DFT results

We ran DFT-r2SCAN on ZrSiO4 (F-43m) and found that its E_form is -3.25 eV/atom. Experimentally, ZrSiO4 (I41/amd) has a formation enthalpy of -2024 kJ/mol (298 K, NIST-JANAF thermochemical tables).
When triclinic Si3GeN4O2 (P1) is calculated with r²SCAN+D3(BJ) (remark: doubtful: it includes the strain energy of another functional's geometry), the E_form is -1.57 eV/atom.
When Ca2NF (I41/amd) is calculated with DFT-PBEsol, the E_form is -2.11 eV/atom.
When monoclinic Cd3Hg3Se2S4 (Cm) is calculated with r²SCAN+SOC (remark: doubtful: it includes the strain energy of another functional's geometry), the E_form is -0.52 eV/atom.